Computed values

We ran LAK on a 2D sheet of HgTaSeS2 and found that its ionization energy is 6.37 eV.
When GeSc2TiO6 (#146) is calculated with PBEsol (remark: doubtful), the hole mass (harmonic mean over directions) is 5.358 m_e.
When Mn3Co3S8 (#166) is calculated with PBE, the volume is 15.5 Å³/atom.
We ran PBE on cubic RbCdF3 and found that its lowest optical phonon at the zone centre (negative if imaginary) is 55.06 cm⁻¹, its mean electronic relative permittivity is 2.403, its long-wavelength refractive index (mean over directions) is 1.550 and its birefringence (extraordinary less ordinary index) is 0.000.
When a 2D sheet of HfSSe is calculated with PBE, the electron affinity is 4.95 eV.
We ran PET-OMat-S (machine-learned potential) on NaLiMg2Pd2H6 (#164) and found that its formation energy is -0.21 eV/atom.
When BeSnCTe (#24) (at 1.5 GPa) is calculated with MACE-MPA-0 (machine-learned potential), the volume is 18.7 Å³/atom.
We ran r2SCAN on Hg5Se4Te (#119) (-3% uniaxial strain along [001]) and found that its volume is 30.7 Å³/atom.
We ran r2SCAN on PdNi3Si8 (#65) (remark: doubtful: it includes the strain energy of another functional's geometry) and found that its formation energy is -0.28 eV/atom.
When ScCdInO4 (#160) is calculated with LDA, the calculated smallest direct gap is 1.335 eV.
We ran PBE+D3(BJ) on Cu4NH (#215) and found that its lowest optical phonon at the zone centre (negative if imaginary) is 64.93 cm⁻¹.
We ran PBE on MgCdS2 (#166) (at 8 GPa) (remark: without LO-TO splitting) and found that its highest zone-center phonon frequency is 308 cm-1.
When NaNbO3 (Pbcm) is measured, the band gap is 3.4 eV (photoconductivity). When NaNbO3 (#38) is calculated with r2SCAN, the calculated band gap is 2.50 eV.
When In3Ga (#65) is calculated with LDA, the volume is 23.1 Å³/atom.
We ran PBEsol on Fe3Ni2 (#12) (-0.75% uniaxial strain along [001]) and found that its longest distance from Ni to its first shell of neighbours is 2.804 Å and its mean transverse strain is 0.146 %.
When TaWMoP3 (#146) is calculated with rev-vdW-DF2, the density of states within about 0.2 eV of the Fermi level is 0.500 states/eV per atom.
When rock-salt SrTe is calculated with r2SCAN, the volume is 37.8 Å³/atom.
When rhombohedral BiFeO3 (R3c) (-0.75% biaxial strain in the (0001) plane) is calculated with PBE (remark: doubtful), the mean electron effective mass is 7.74 m_e.
Experiment gives unstrained Si3N4 (P63/m) a volume of 10.39 Å³/atom (150 K, diffraction). When β-Si3N4 (#176) (+3% biaxial strain in the (11-20) plane) is calculated with PBEsol, the volume is 10.9 Å³/atom.
As measured, unstrained RhTe2 (Pa-3) has a volume of 22.27 Å³/atom (diffraction). When RhTe2 (Pnnm) (+1% uniaxial strain along [010]) is calculated with PBE, the volume is 25.2 Å³/atom.
Experimentally, Si2N2O (Cmc21) has a = 8.843, b = 5.473, c = 4.835 Å (on the paper's own axes). Experimentally, unstrained Si2N2O (sinoite, Cmc21) has a density of 2.84 g/cm³ (calculated density). We ran PBE on Si2N2O (Cmc21) (-2.4% uniaxial strain along [010]) and found that its lattice constant a is 9.017 Å, its lattice constant b is 5.415 Å, its lattice constant c is 4.901 Å, its density is 2.781 g/cm³, its mean distance to the nearest neighbour is 1.676 Å and its shortest distance from N to its first shell of neighbours is 1.730 Å.
Experimentally, Sb2Te3 (R-3m) has a volume of 31.24 Å³/atom (diffraction). We ran LDA on Sb2Te3 (#166) and found that its volume is 31.4 Å³/atom.
Experimentally, LaPd2Ga3 (P6/mmm) has a volume of 18.29 Å³/atom (diffraction). We ran PBE on LaPd2Ga3 (#191) and found that its volume is 19.0 Å³/atom.
When rock-salt LaAs (Fm-3m) (+3% biaxial strain in the (001) plane) is calculated with PBE+SOC (remark: doubtful), the density of states within about 0.2 eV of the Fermi level is 0.082 states/eV per atom.
When Cs2SnPbCl3Br3 (#6) (at 3 GPa) is calculated with LDA, the hole mass (harmonic mean over directions) is 0.199 m_e.
We ran PBEsol on Co3NiGeSi3 (Pm) and found that its density is 6.886 g/cm³, its mean distance to the nearest neighbour is 2.269 Å, its lattice constant a is 5.210 Å, its lattice constant b is 3.093 Å, its lattice constant c is 5.871 Å and its β of the conventional cell is 90.25 °.
We ran PBE on Y2Al3BN6 (P3m1) and found that its hole mass (harmonic mean over directions) is 1.103 m_e.
We ran PBE on LaTaP2Cl2 (#166) (at 6 GPa) and found that its lattice constant a is 4.725 Å, its lattice constant c is 19.65 Å, its density is 5.936 g/cm³, its mean distance to the nearest neighbour is 2.567 Å, its shortest distance from La to its first shell of neighbours is 2.881 Å and its longest distance from La to its first shell of neighbours is 3.070 Å.
When WMoS4 (#187) (-1.5% biaxial strain in the (0001) plane) is calculated with LDA, the energy relative to the unstrained cell is 7.946 meV/atom and the mean in-plane stress, positive in tension is -4.849 GPa.
We ran revPBE on TiVGe2Si2 (#5) (remark: doubtful: it includes the strain energy of another functional's geometry) and found that its formation energy is -0.32 eV/atom.
We ran PET-OMAD-S (machine-learned potential) on Hf2Zr2N3 (R3m) (-2.25% biaxial strain in the (10-10) plane) and found that its energy relative to the unstrained cell is 16.56 meV/atom and its mean in-plane stress, positive in tension is -9.390 GPa.
We ran PBEsol on PtNiGeSi (#6) and found that its density of states within about 0.2 eV of the Fermi level is 0.281 states/eV per atom.